We ran PET-OMat-S+D3(BJ) (machine-learned potential) on LiAgS (space group Cmme) and found that its volume is 18.1 Å³ per atom.

We ran DFT (PBEsol) on MgPbF₆ (space group R3̄, No. 148) and found that its volume is 14.3 Å³ per atom. When it is measured, the volume is 13.88 Å³/atom (diffraction).

We ran DFT (PBEsol) on YSnSb₂ (space group P4/mmm, No. 123) and found that its volume is 29.1 Å³ per atom.

We ran r2SCAN meta-GGA on LiCuSi₄P₆ (space group Cm, No. 8) and found that its volume is 18.3 Å³ per atom.

We ran HSE06+D3(BJ) on Sb₂Se₂Te (space group R3̄m, No. 166) and found that its volume is 26.8 Å³ per atom. In experiments on Sb2Se2Te (R3m), the volume is 28.79 Å³/atom (diffraction).

When Ni2In-type Mg₂Sn is calculated with PET-MAD-S 1.6 (machine-learned potential), the volume is 23.3 Å³ per atom. When Mg2Sn (Fm-3m) is measured, the volume is 25.73 Å³/atom (diffraction).

We ran DFT (PBEsol) on GeSi (space group I4/mmm, No. 139) and found that its volume is 17.4 Å³ per atom.

When IrRhZnAl (space group F-43m) (-0.8% biaxial strain in the (110) plane) is calculated with HSE06 hybrid DFT, the volume is 13.2 Å³ per atom.

When ZrSSe (space group P2₁/m, No. 11) (+0.75% biaxial strain in the (100) plane) is calculated with rVV10, the volume is 25.0 Å³ per atom.

We ran PET-OMAD-S+D3(BJ) (machine-learned potential) on SiTe (space group Cmc2₁, No. 36) (-1% biaxial strain in the (010) plane) (remark: doubtful: it relaxed to a cell whose proportions differ from the given one's by over 8%) and found that its volume is 25.0 Å³ per atom.

When Hf₃NbRh₂ (space group P4/mmm, No. 123) is calculated with rev-vdW-DF2, the volume is 17.9 Å³ per atom.

We ran HSE06 hybrid DFT on K₂I₂BrCl (space group P1, No. 1) and found that its volume is 41.1 Å³ per atom.

When InGaAlVAs4 (space group Pm) (+1.6% uniaxial strain along [100]) is calculated with r²SCAN0, the volume is 24.3 Å³ per atom.

When KNaZn₃O₄ (space group Cm, No. 8) is calculated with MACE-MPA-0 (machine-learned potential), the volume is 14.2 Å³ per atom.

We ran optB86b-vdW on CrIr₃ (space group Pm3̄m, No. 221) and found that its volume is 13.8 Å³ per atom.

We ran MS-PBEl on Sn₃PtS₇Te (space group R3m, No. 160) and found that its volume is 24.9 Å³ per atom.

We ran DFT-LDA on VIr₃ (space group Pm3̄m, No. 221) and found that its volume is 13.4 Å³ per atom. In the lab, it shows a volume of 13.83 Å³/atom (diffraction).

We ran DFT (PBEsol) on MoN₂ (space group P6₃/mmc, No. 194) (+2.4% uniaxial strain along [1-100]) and found that its volume is 9.4 Å³ per atom.

We ran r2SCAN meta-GGA on MgZn₃S₄ (space group P4̄3m, No. 215) and found that its volume is 20.3 Å³ per atom.

When MgSiP₂ (space group Cm, No. 8) is calculated with PET-MAD-S 1.6 (machine-learned potential), the volume is 21.1 Å³ per atom. Measurements on MgSiP2 (I-42d) find a volume of 20.65 Å³/atom (diffraction).

When BaMgTe2 (space group Cmcm) is calculated with PBEsol+D3, the volume is 34.8 Å³ per atom.

When MgAg₂GeS₄ (space group P4̄2m, No. 111) is calculated with DFT-LDA, the volume is 21.0 Å³ per atom.

We ran rVV10 on AsSeBr (space group P2₁/m, No. 11) and found that its volume is 27.3 Å³ per atom.

We ran r2SCAN meta-GGA on K₃Ca₂F₇ (space group I4/mmm, No. 139) and found that its volume is 17.9 Å³ per atom.